TlPF6 (thallous hexafluorophosphate) (No. 205) by r2SCAN+rVV10 → ρ 5.13 g/cm^3, formation energy with respect to competing phases -141 meV/atom, cohesive energy of the solid 4.11 eV atom⁻¹ [measured: TlPF6 (phase not stated): density = 4.6 g/cm³ (298 K)]
Sc3Hf6Ir6PdPt2Bi3Sb6 (P3m1) by r2SCAN → ρ 12.11 g/cm^3, formation energy with respect to competing phases 14 meV/atom, cohesive energy of the solid 5.85 eV atom⁻¹
AgSb3Se5 (No. 62) by a learned potential, harmonic, on a structure that the potential relaxed and DFT didn't → lowest zone-center optical phonon frequency (MLIP, imaginary shown as negative) -28 cm⁻¹, ML-potential frequency of the top Gamma-point phonon excluding the LO shift 231 cm⁻¹, MLIP-predicted frequency of the softest cell-doubling mode (negative for an unstable mode) -24 cm⁻¹, wavenumber of the largest imaginary mode from a machine-learned force field (written as negative, 0 if absent) -28 cm⁻¹, highest phonon wavenumber calculated with a machine-learning force field 234 cm⁻¹
Au3Pt9Zr9Y3Sb14As2 (No. 146) by an independent-particle absorption spectrum (r2SCAN, shifted to HSE06's gap) → calculated absorption onset relative to the band gap 0.20 eV, birefringence (λ = 589 nm) 0.437, index of refraction at 589 nm 5.36
NiMg (No. 227) by r2SCAN → average volume per atom 14.8 A^3/atom
MoIn6O12 (No. 148), temperature: 900, bands: hse06, carriers: electrons, doping: 19 by AMSET without the carriers' screening of phonons (r2SCAN's bands fitted to HSE06's, with spin-orbit coupling) → thermoelectric power from AMSET for 10¹⁹ electrons/cm³ at 900 K -586 μV K⁻¹, n-type PF_max at 900 K calculated with AMSET 0.9 μW/(cm K²), maximum n-type power factor along the best axis at 900 K (AMSET) 1.0 μW/(cm K²), AMSET n-type PF_best/PF_worst at 900 K and the optimal doping for the best axis 1.1, peak n-type ZT at 900 K with an assumed lattice thermal conductivity 0.08
YMn2H (C2/m) by r2SCAN → average volume per atom 15.8 A^3/atom
WSeS (tungsten sulfide selenide) (No. 187), (10-13) surface by r2SCAN+rVV10 (remark: may be polar) → E_surf 1.28 J/m2
V3TaO6 (No. 146) by r2SCAN+U → ρ 6.59 g/cm^3, formation energy with respect to competing phases -15 meV/atom
B19 CdMg by r2SCAN → average volume per atom 20.8 A^3/atom [measured: volume = 21.31 Å³/atom (diffraction)]
ZnHgO2 (No. 119) by r2SCAN+rVV10 → formation enthalpy -0.91 eV atom⁻¹
BeMgH4 (No. 141) by HSE06 → calculated band-gap energy 5.07 eV